Task: estimate the PBEsol result for Sc2InAl2N5 [Imm2].
Answer: mean atomic volume 10.4 A^3/atom

Task: estimate the PBEsol result for cubic vacancy-ordered double perovskite Rb2SnI6.
Answer: mean atomic volume 41.8 A^3/atom
In experiments on it, the volume is 43.36 Å³/atom (diffraction).